r2SCANh predicts that pyrochlore Lu2V2O7 has a magnetization M of 0.18 μB/atom. In experiments on it, the net moment is 0.176 μB/atom (at 5 K, by magnetisation measurements, on a polycrystal).
r2SCAN+rVV10 predicts that In5Sb3S3 in Pmm2 has a magnetization M of 0.00 μB/atom.
DFT-r2SCAN gives Y2FeCo2 in Immm a magnetization M of 0.00 μB/atom.
DFT-r2SCAN gives Pt3Cd2 in I4/mmm a magnetization M of 0.00 μB/atom.